Ge2AsNCl2 (space group Pc) by rev-vdW-DF2 → formation energy -0.40 eV/atom
rhombohedral InTiReO7 (space group R3) by DFT-r2SCAN → magnetic moment 0.00 μB/atom
tetragonal CsCoF4 (space group P4/mmm) by r2SCAN+rVV10 → volume 16.0 Å³/atom [measured: CsCoF4 (I-4c2): volume 16.69 Å³/atom (diffraction)]
triclinic Li2HfVO4 (space group P-1) by DFT-r2SCAN → calculated least direct gap 1.81 eV
monoclinic Ba2CuV2O8 (space group C2/m) by r2SCAN+U → calculated band gap 1.68 eV
UMn2B2 (space group I4/mmm) by DFT-PBE → magnetic moment 0.01 μB/atom
tetragonal Co2NiBe5 (space group P4/mmm) by DFT-r2SCAN → formation energy -0.24 eV/atom
orthorhombic LiBeBN2 (space group Cccm) by r2SCANh → volume 9.7 Å³/atom
KRhF6 (space group R-3) by DFT-r2SCAN → calculated least direct gap 0.42 eV
monoclinic Ca2LuTaO6 (space group P21/c) by r2SCAN+rVV10 → magnetic moment 0.00 μB/atom
LaCrSe2Cl (space group Cmcm) by DFT-r2SCAN → largest altermagnetic splitting 0.06 eV, mean altermagnetic splitting 0.009 eV, lead of the best altermagnetic order over the best other 0.9 meV per magnetic atom
monoclinic Zr9Be8Si4Te3 (space group Cm) by DFT-r2SCAN → shear modulus 102 GPa, Young's modulus 241 GPa
Li2MnSiO4 (space group Pm) by r2SCAN+U → largest atomic moment 4.00 μB, magnetisation 0.00 T, lead of parallel spins over the best other order -71.4 meV per magnetic atom
orthorhombic Ho3Hg (space group Pmc21) by DFT-r2SCAN (remark: 4f moments left out) → magnetic moment 0.04 μB/atom
ilmenite-type MnSnO3 (space group R-3) by r2SCAN+U → calculated least direct gap 1.61 eV
monoclinic SbOF (space group P2/c) by DFT-PBE → density 4.77 g/cm³, cohesive energy 4.02 eV/atom
trigonal BaMg2Bi2 (space group P-3m1) by DFT-HSE06 → calculated least direct gap 1.12 eV
orthorhombic Rb3AlP2 (space group Ibam) by DFT-r2SCAN → formation energy -0.59 eV/atom
monoclinic Na2Fe5O7 (space group C2) by DFT-r2SCAN → magnetic moment 0.00 μB/atom
UIr3B2 (space group P6/mmm) by DFT-r2SCAN → density 17.11 g/cm³, energy above competing phases -22 meV/atom, cohesive energy 7.15 eV/atom, states at Fermi level 0.36 per eV per atom
rhombohedral LiRuO3 (space group R-3) by DFT-r2SCAN → largest atomic moment 1.44 μB, magnetisation 0.00 T, lead of parallel spins over the best other order -114 meV per magnetic atom
tetragonal ThAl2 (space group I41/amd) by DFT-r2SCAN → density 6.71 g/cm³, energy above competing phases -58 meV/atom, cohesive energy 4.88 eV/atom, states at Fermi level 0.10 per eV per atom [measured: ThAl2 (AlB2 type, P6/mmm): density 6.84 g/cm³ (powder, experimental density)]
monoclinic TlBSe3 (space group Cc) by HSEsol → magnetic moment 0.00 μB/atom
tetragonal Na2PdF4 (space group P4/mmm) by DFT-HSE06 → calculated band gap 2.69 eV